Calculated properties

ordered Mg0.5Cd0.25Hg0.25Te [Pm] was studied in r²SCAN, where its V/N equals 35 Å^3/atom.
ScSiTe3 [P-31m] was studied in LDA, where its V/N equals 29 Å^3/atom.
Within PET-OMAD-S (machine-learned potential), ordered Cd0.4Zn0.6O [Imm2] is found to have a V/N of 13 Å^3/atom.
La2AsSe [P4/mmm] was studied in HISS, where its V/N equals 29 Å^3/atom.
Within PBEsol, Mo2IrNi [P4/mmm] is found to have a V/N of 14 Å^3/atom.
Zr2Al [I4/mmm] was studied in BEEF-vdW, where its V/N equals 21 Å^3/atom.
Within BLYP, InAl2N3 [P3m1] (1.5 GPa) is found to have a V/N of 13 Å^3/atom.
Within r²SCAN, MgCd2S3 [P-3m1] ((0001) plane strained biaxially by -0.5%) is found to have a V/N of 19 Å^3/atom.
SrO [P63/mmc] was studied in M06-SX, where its V/N equals 21 Å^3/atom. When SrO (Fm-3m) is measured, the volume is 14.99 Å³/atom (diffraction).
Within Stillinger-Weber (force field), HgCd3SSe3 [Cm] is found to have a V/N of 27 Å^3/atom.
Within PBEsol, Hf3TiIr4 [Imm2] (-1% biaxial strain in the (100) plane) is found to have a V/N of 16 Å^3/atom.
Within r²SCAN, VCrNi10 [C2/m] (remark: doubtful) is found to have a V/N of 11 Å^3/atom.
Hg4MgZnSeTe5 [Cm] was studied in SevenNet-l3i5 (machine-learned potential), where its V/N equals 34 Å^3/atom.
Within CHGNet 0.3.0 (machine-learned potential), ordered Cs0.5K0.5HI2 [I422] (0.5 GPa) is found to have a V/N of 38 Å^3/atom.
ordered PbSnS1.5Se0.5 [R-3m] (under uniaxial strain of -1.5% in the [0001] direction) was studied in r2SCAN+rVV10, where its V/N equals 26 Å^3/atom.
HfPtNiZn [F-43m] ((111) plane strained biaxially by +1%) was studied in MS-B86bl, where its V/N equals 15 Å^3/atom.
PbSi3 [C2/m] was studied in LDA, where its V/N equals 23 Å^3/atom.
MgGe4O9 [C2] was studied in r2SCAN+rVV10, where its V/N equals 11 Å^3/atom.
Within AM05, CrB-type NbB [Cmcm] is found to have a V/N of 11 Å^3/atom. When it is measured, the volume is 11.39 Å³/atom (diffraction).
MgAg2SiSe4 [I-42m] (under uniaxial strain of +3% in the [001] direction) was studied in HSE06, where its V/N equals 26 Å^3/atom.
Within r²SCAN, fct CoPt (under uniaxial strain of -1.2% in the [110] direction) is found to have a V/N of 13 Å^3/atom. In experiments on unstrained CoPt (P4/mmm), the volume is 13.34 Å³/atom (diffraction).
Within HSE06, RuPt [P4/mmm] is found to have a V/N of 14 Å^3/atom.
Within HSE06+D3, germanium tetrafluoride [I-43m] (4 GPa) is found to have a V/N of 13 Å^3/atom. Experimentally, GeF4 (I-43m) at ambient pressure has a volume of 16.50 Å³/atom (diffraction).
Within MS-B86bl, Pd7Pb [I4/mmm] is found to have a V/N of 16 Å^3/atom.
Within PBEsol, Fr2AgGaF6 [Fm-3m] ((111) plane strained biaxially by +0.75%) is found to have a V/N of 17 Å^3/atom.
Within r²SCAN, TaFe2Ni [P4/mmm] (2.5 GPa) is found to have a V/N of 12 Å^3/atom.
MgGa2S4 [P-42m] was studied in PBEsol+D3(BJ)-ATM, where its V/N equals 21 Å^3/atom. As measured, MgGa2S4 (C2/c) has a volume of 20.81 Å³/atom (diffraction).
Within PET-OMAD-S (machine-learned potential), WC-type ruthenium monoboride ((10-10) plane strained biaxially by -1%) is found to have a V/N of 10 Å^3/atom.
Within PET-OMat-S (machine-learned potential), tantalum diarsenide [P6222] is found to have a V/N of 17 Å^3/atom.
AgTeO3 [P21/m] was studied in HSE06, where its V/N equals 14 Å^3/atom.
Sn2Se3 [R-3m] was studied in rVV10, where its V/N equals 27 Å^3/atom.
KNa2Au3SbP [R3m] (+0.8% biaxial strain in the (0001) plane) was studied in PET-OMat-S (machine-learned potential), where its V/N equals 26 Å^3/atom.